When Ba7SrSn12O32 (Cm, #8) is calculated with r²SCANh, the theoretical energy gap is 3.71 eV. We ran HSEsol on RuGa15Bi8P8 (P1, #1) and found that its theoretical energy gap is 0.00 eV. When VO(AsO4) (P4/n, #85) is calculated with r²SCAN+U, the theoretical energy gap is 2.49 eV. We ran HSE06 with spin-orbit coupling on Cd4TeSe3 (Pmm2, #25) and found that its theoretical energy gap is 1.14 eV. When monoclinic HfO2 is calculated with HSE06, the theoretical energy gap is 5.68 eV. Experimentally, it has a band gap of 5.7 eV (monoclinic). We ran HSE06 on Sr2CaWO6 (I4/m) and found that its theoretical energy gap is 4.57 eV. Experimentally, Sr2CaWO6 (P21/c) has an optical gap of 3.6 eV (at room temperature, from the onset of optical absorption). When perovskite SmCrO3 is calculated with HSE06 (remark: 4f levels left out), the theoretical energy gap is 4.41 eV. When GeSe (Cmcm) is calculated with HSE06, the theoretical energy gap is 0.90 eV. Experimentally, GeSe (orthorhombic, Pnma) has a band gap of 1.16 eV.